When GeHf6C6Sn in R3m is calculated with DFT (PBEsol), the mean atomic volume is 16.7 Å3/atom.
We ran HSE06 hybrid DFT on ordered Mg0.25Cd0.75Te in Fmm2 and found that its mean atomic volume is 34.9 Å3/atom.
In the lab, Ni2CuSn (Fm-3m) shows a volume of 13.05 Å³/atom (diffraction). When Ni2CuSn in P4/mmm is calculated with OFR2, the mean atomic volume is 12.8 Å3/atom.
In experiments on unstrained Na2H16SO12 (P-1), the volume is 8.45 Å³/atom (293 K, diffraction). When Na2H16SO12 in P-1 (under biaxial strain of +2.25% in the (001) plane) is calculated with PET-OMat-S+D3(BJ) (machine-learned potential), the mean atomic volume is 8.7 Å3/atom.
We ran Stillinger-Weber (force field) on CdHg2S2Se in R3m (under biaxial strain of -0.75% in the (0001) plane) and found that its mean atomic volume is 25.7 Å3/atom.
When SrAu2Sn2 in P4/nmm is calculated with DFT (PBEsol), the mean atomic volume is 24.5 Å3/atom.
Measurements on unstrained HgS (P3221) find a volume of 23.55 Å³/atom (diffraction). We ran DFT-LDA on cinnabar (mercuric sulfide) in P3_221 (under biaxial strain of +1.5% in the (11-20) plane) and found that its mean atomic volume is 21.6 Å3/atom.
We ran DFT (PBEsol) on InGaAs2 in P3m1 and found that its mean atomic volume is 25.4 Å3/atom.
We ran HSE06 hybrid DFT on TlRhS2 in R3m and found that its mean atomic volume is 20.3 Å3/atom.
We ran r2SCAN meta-GGA on Ni3AgCu2 in P3m1 and found that its mean atomic volume is 12.1 Å3/atom.
Experimentally, Ru (P63/mmc) has a volume of 13.55 Å³/atom (diffraction). We ran EAM (force field) on face-centered cubic ruthenium metal and found that its mean atomic volume is 14.3 Å3/atom.
When stannite silver zinc tin sulfide is calculated with DFT-LDA, the mean atomic volume is 21.5 Å3/atom.
We ran DFT (PBEsol) on YZn4In in Cmmm and found that its mean atomic volume is 17.8 Å3/atom.
We ran SevenNet-l3i5 (machine-learned potential) on HfTiCoIn in P4mm and found that its mean atomic volume is 17.6 Å3/atom.
When TiNi5 in F-43m is calculated with EAM (force field), the mean atomic volume is 12.2 Å3/atom.
When unstrained ZrGeO4 (I41/a) is measured, the volume is 10.41 Å³/atom (diffraction). When ZrGeO4 in I41/a (-0.5% biaxial strain in the (001) plane) is calculated with DFT (PBEsol), the mean atomic volume is 10.3 Å3/atom.
We ran SevenNet-0 (machine-learned potential) on ordered HgS0.25Se0.5Te0.25 in R3m (under biaxial strain of -0.75% in the (10-10) plane) and found that its mean atomic volume is 31.1 Å3/atom.
We ran PET-OMAD-S (machine-learned potential) on HfNbCSb in P-3m1 and found that its mean atomic volume is 16.2 Å3/atom.
We ran DFT (PBEsol) on La2NiGaO6 in C2/m (ferromagnetic (010) sheets with alternating magnetization) and found that its mean atomic volume is 11.5 Å3/atom.
When SiC2N4 in Pn-3m (under biaxial strain of +1% in the (001) plane) is calculated with DFT (PBEsol), the mean atomic volume is 21.2 Å3/atom.
When AsInPbCl6 in P312 is calculated with DFT (PBEsol), the mean atomic volume is 30.7 Å3/atom.
In experiments on PbSe (Fm-3m), the volume is 28.67 Å³/atom (298 K, diffraction). We ran DFT-LDA on PbSe in I4/mmm and found that its mean atomic volume is 28.0 Å3/atom.
When Ca2LuPt7P3 in I-4m2 is calculated with r²SCAN+SOC, the mean atomic volume is 17.3 Å3/atom.
When Ti2VCr2N5 in R3m is calculated with DFT (PBEsol), the mean atomic volume is 8.8 Å3/atom.
We ran DFT (PBEsol) on Cd3Hg2ZnTe6 in P3m1 and found that its mean atomic volume is 33.1 Å3/atom.
When C6H7N3OS (P21/c) at ambient pressure is measured, the volume is 10.88 Å³/atom (293 K, diffraction). We ran r²SCAN+D3(BJ)-ATM on C6H7N3OS in P2_1/c (at a pressure of 2 GPa) and found that its mean atomic volume is 9.2 Å3/atom.
When CuV4AlTe8 in P-42m is calculated with DFT (PBEsol), the mean atomic volume is 29.0 Å3/atom.
Measurements on unstrained UPSe (P4/nmm) find a volume of 21.30 Å³/atom (diffraction). We ran r2SCAN meta-GGA on UPSe in P4/nmm (uniaxial [001] strain of +2.4%) and found that its mean atomic volume is 21.9 Å3/atom.
When CsAuS in Cmcm is calculated with MACE-MPA-0 (machine-learned potential) (remark: doubtful: it relaxed to a cell whose proportions differ from the given one's by over 8%), the mean atomic volume is 36.1 Å3/atom.
We ran r2SCAN meta-GGA on CaLaIrZn in Amm2 (uniaxial [001] strain of -1.5%) and found that its mean atomic volume is 24.4 Å3/atom.
When oxygen in I4/mmm is calculated with r²SCAN+D3(BJ), the mean atomic volume is 10.3 Å3/atom.
We ran OFR2 on Sc2V3Rh in R-3m and found that its mean atomic volume is 16.1 Å3/atom.